Calculated properties

Measurements on NbN (hexagonal epsilon-NbN, P63/mmc) find a Poisson's ratio of 0.272 (ceramic, 300 K, ultrasonic interferometry), a longitudinal speed of sound of 8.77 km/s (ceramic, 300 K, ultrasonic interferometry) and a transverse speed of sound of 4.91 km/s (ceramic, 300 K, ultrasonic interferometry). At the r2SCAN level, delta′-NbN shows a product of resistivity and electron mean free path, averaged over directions of 25.08 10⁻¹⁶ Ω m², a ρλ figure of merit for basal-plane transport of 28.73 10⁻¹⁶ Ω m², a product of resistivity and electron mean free path along the c direction of 20.00 10⁻¹⁶ Ω m², a Poisson's ratio (Voigt–Reuss–Hill average) of 0.238, a longitudinal sound speed in the polycrystalline material of 8.600 km/s and a vt (polycrystal) of 5.043 km/s.
Experimentally, Na (Im-3m) has a Poisson's ratio of 0.315, a longitudinal speed of sound of 3310 m/s (293 K) and a transverse speed of sound of 1.7 km/s (293 K). At the PBEsol level, hexagonal Na (P63/mmc, hexagonal) shows a product of resistivity and electron mean free path, averaged over directions of 13.99 10⁻¹⁶ Ω m², a ρλ figure of merit for basal-plane transport of 13.98 10⁻¹⁶ Ω m², a product of resistivity and electron mean free path along the c direction of 14.02 10⁻¹⁶ Ω m², a Poisson's ratio (Voigt–Reuss–Hill average) of 0.331, a longitudinal sound speed in the polycrystalline material of 3.354 km/s and a vt (polycrystal) of 1.684 km/s.
At the r2SCAN level, hexagonal GaAlBa (P-6m2, hexagonal) shows a product of resistivity and electron mean free path, averaged over directions of 26.61 10⁻¹⁶ Ω m², a ρλ figure of merit for basal-plane transport of 20.13 10⁻¹⁶ Ω m², a product of resistivity and electron mean free path along the c direction of 74.80 10⁻¹⁶ Ω m², a Poisson's ratio (Voigt–Reuss–Hill average) of 0.215, a longitudinal sound speed in the polycrystalline material of 4.238 km/s and a vt (polycrystal) of 2.555 km/s.
At the PBEsol level, AlB2-type TaB2 (P6/mmm, hexagonal) shows a product of resistivity and electron mean free path, averaged over directions of 5.703 10⁻¹⁶ Ω m², a ρλ figure of merit for basal-plane transport of 5.777 10⁻¹⁶ Ω m², a product of resistivity and electron mean free path along the c direction of 5.560 10⁻¹⁶ Ω m², a Poisson's ratio (Voigt–Reuss–Hill average) of 0.224, a longitudinal sound speed in the polycrystalline material of 6.989 km/s and a vt (polycrystal) of 4.168 km/s.
At the r2SCAN level, hexagonal CuIr (P-6m2, hexagonal) shows a product of resistivity and electron mean free path, averaged over directions of 6.509 10⁻¹⁶ Ω m², a ρλ figure of merit for basal-plane transport of 5.889 10⁻¹⁶ Ω m², a product of resistivity and electron mean free path along the c direction of 8.247 10⁻¹⁶ Ω m², a Poisson's ratio (Voigt–Reuss–Hill average) of 0.342, a longitudinal sound speed in the polycrystalline material of 4.850 km/s and a vt (polycrystal) of 2.375 km/s.
At the PBEsol level, AlZrC2 (R-3m) shows a product of resistivity and electron mean free path, averaged over directions of 7.805 10⁻¹⁶ Ω m², a ρλ figure of merit for basal-plane transport of 7.398 10⁻¹⁶ Ω m², a product of resistivity and electron mean free path along the c direction of 8.770 10⁻¹⁶ Ω m², a Poisson's ratio (Voigt–Reuss–Hill average) of 0.318, a longitudinal sound speed in the polycrystalline material of 7.802 km/s and a vt (polycrystal) of 4.030 km/s.
According to PBEsol, Ti3CN (R3m) has a product of resistivity and electron mean free path, averaged over directions of 14.03 10⁻¹⁶ Ω m², a ρλ figure of merit for basal-plane transport of 13.03 10⁻¹⁶ Ω m² and a product of resistivity and electron mean free path along the c direction of 16.57 10⁻¹⁶ Ω m².
According to PBEsol, trigonal Sn2AuAg (P-3m1, trigonal) has a product of resistivity and electron mean free path, averaged over directions of 10.90 10⁻¹⁶ Ω m², a ρλ figure of merit for basal-plane transport of 9.740 10⁻¹⁶ Ω m², a product of resistivity and electron mean free path along the c direction of 14.29 10⁻¹⁶ Ω m², a Poisson's ratio (Voigt–Reuss–Hill average) of 0.375, a longitudinal sound speed in the polycrystalline material of 3.303 km/s and a vt (polycrystal) of 1.478 km/s.
According to PBEsol, NbRuNiAl (P4mm) has a product of resistivity and electron mean free path, averaged over directions of 8.563 10⁻¹⁶ Ω m², a ρλ figure of merit for basal-plane transport of 7.806 10⁻¹⁶ Ω m², a product of resistivity and electron mean free path along the c direction of 10.62 10⁻¹⁶ Ω m², a Poisson's ratio (Voigt–Reuss–Hill average) of 0.355, a longitudinal sound speed in the polycrystalline material of 5.868 km/s and a vt (polycrystal) of 2.785 km/s.
At the PBEsol level, tetragonal W3Nb (P4/mmm, tetragonal) shows a product of resistivity and electron mean free path, averaged over directions of 9.029 10⁻¹⁶ Ω m², a ρλ figure of merit for basal-plane transport of 9.109 10⁻¹⁶ Ω m², a product of resistivity and electron mean free path along the c direction of 8.872 10⁻¹⁶ Ω m², a Poisson's ratio (Voigt–Reuss–Hill average) of 0.304, a longitudinal sound speed in the polycrystalline material of 5.249 km/s and a vt (polycrystal) of 2.787 km/s.
At the PBEsol level, rhombohedral TaMoC2 (R3m, rhombohedral) shows a product of resistivity and electron mean free path, averaged over directions of 9.861 10⁻¹⁶ Ω m², a ρλ figure of merit for basal-plane transport of 10.52 10⁻¹⁶ Ω m², a product of resistivity and electron mean free path along the c direction of 8.770 10⁻¹⁶ Ω m², a Poisson's ratio (Voigt–Reuss–Hill average) of 0.406, a longitudinal sound speed in the polycrystalline material of 5.708 km/s and a vt (polycrystal) of 2.275 km/s.
At the r2SCAN level, tetragonal TaTiGe2 (P4/mmm, tetragonal) shows a product of resistivity and electron mean free path, averaged over directions of 12.72 10⁻¹⁶ Ω m², a ρλ figure of merit for basal-plane transport of 13.12 10⁻¹⁶ Ω m², a product of resistivity and electron mean free path along the c direction of 11.98 10⁻¹⁶ Ω m², a Poisson's ratio (Voigt–Reuss–Hill average) of 0.307, a longitudinal sound speed in the polycrystalline material of 5.035 km/s and a vt (polycrystal) of 2.656 km/s.
At the PBEsol level, HfZrC (R3m) shows a product of resistivity and electron mean free path, averaged over directions of 14.58 10⁻¹⁶ Ω m², a ρλ figure of merit for basal-plane transport of 12.90 10⁻¹⁶ Ω m², a product of resistivity and electron mean free path along the c direction of 19.73 10⁻¹⁶ Ω m², a Poisson's ratio (Voigt–Reuss–Hill average) of 0.266, a longitudinal sound speed in the polycrystalline material of 5.001 km/s and a vt (polycrystal) of 2.824 km/s.
At the r2SCAN level, AlB2-type MoB2 (on the lattice of NbB2) shows a product of resistivity and electron mean free path, averaged over directions of 5.345 10⁻¹⁶ Ω m², a ρλ figure of merit for basal-plane transport of 5.865 10⁻¹⁶ Ω m², a product of resistivity and electron mean free path along the c direction of 4.540 10⁻¹⁶ Ω m², a Poisson's ratio (Voigt–Reuss–Hill average) of 0.273, a longitudinal sound speed in the polycrystalline material of 7.760 km/s and a vt (polycrystal) of 4.335 km/s.
According to r2SCAN, trigonal NbZrN (P3m1, trigonal) has a product of resistivity and electron mean free path, averaged over directions of 25.95 10⁻¹⁶ Ω m², a ρλ figure of merit for basal-plane transport of 28.95 10⁻¹⁶ Ω m², a product of resistivity and electron mean free path along the c direction of 21.48 10⁻¹⁶ Ω m², a Poisson's ratio (Voigt–Reuss–Hill average) of 0.283, a longitudinal sound speed in the polycrystalline material of 6.936 km/s and a vt (polycrystal) of 3.816 km/s.
According to PBEsol, trigonal Ag2RhIr (P3m1, trigonal) has a product of resistivity and electron mean free path, averaged over directions of 7.958 10⁻¹⁶ Ω m², a ρλ figure of merit for basal-plane transport of 6.543 10⁻¹⁶ Ω m², a product of resistivity and electron mean free path along the c direction of 14.03 10⁻¹⁶ Ω m², a Poisson's ratio (Voigt–Reuss–Hill average) of 0.335, a longitudinal sound speed in the polycrystalline material of 4.570 km/s and a vt (polycrystal) of 2.275 km/s.